{"compound": "hexagonal Ca2PtAuP2", "space_group": "P-6m2", "system": "+3% (001) biaxial strain", "method": "DFT (r2SCAN)", "theoretical band gap [eV]": 0.00}
{"compound": "Na2KPO4", "space_group": "I-42m", "method": "hybrid DFT (HSE06)", "theoretical band gap [eV]": 6.16}
{"compound": "tetragonal K2NaOBr", "space_group": "P4/mmm", "method": "AM05", "theoretical band gap [eV]": 1.35}
{"compound": "scheelite lanthanum niobate", "system": "under uniaxial strain of -1.5% in the [001] direction", "method": "hybrid DFT (HSE06)", "theoretical band gap [eV]": 5.73, "lab value": "unstrained LaNbO4 (monoclinic fergusonite, C2/c): band gap = 4.35 eV (powder, UV-vis diffuse reflectance)"}
{"compound": "monoclinic NaIBr2", "space_group": "C2/m", "method": "hybrid DFT (HSE06)", "theoretical band gap [eV]": 2.40}
{"compound": "tetragonal BeHg4Se5", "space_group": "I-4", "method": "r²SCANh", "theoretical band gap [eV]": 0.62}
{"compound": "cubic RhAgCu4", "space_group": "F-43m", "method": "hybrid DFT (HSE06)", "theoretical band gap [eV]": 0.00}
{"compound": "rhombohedral Zr3V3Au2", "space_group": "R32", "method": "WC", "theoretical band gap [eV]": 0.00}